Simulation summary

Li8PbO6 (octalithium plumbate) (R-3, no. 148) by r2SCAN -> effective mass of electrons 0.73 m_0
Cd3Mg4S4Se3 (R3m, no. 160), (11-20) in-plane biaxial strain of -2.4% by PBEsol -> average volume per atom 24.4 Å³/atom
potassium bismuth manganese oxide K3BiMn2O6 (Fddd, no. 70) by PBE+U -> computed E_g sampled on the k-grid (possibly larger than the full-zone gap, set to 0 when less than 0.1 eV) 0.58 eV
Ir-Cu compound IrCu7 (P4/mmm, no. 123) by PBEsol -> ΔE_f 0.07 eV atom⁻¹
InTe (P-6m2), at 1.5 GPa by PBE+D3(BJ) -> average volume per atom 33.4 Å³/atom; vs experiment: InTe (Fm-3m) at ambient pressure: volume 29.22 Å³/atom (diffraction)
YSc2N3 (Cmcm), -1.5% uniaxial strain along [010] by PBE -> effective mass of electrons 0.37 m_0
Ni-In-Bi compound Ni3In2Bi2 (C2/m, no. 12) by LDA -> electronic density of states near the Fermi level (within about 0.2 eV) 0.522 states/eV per atom
Mn-Au-Ni compound Mn2Au3Ni3 (P-4m2, no. 115) by PBE -> computed bandgap 0.00 eV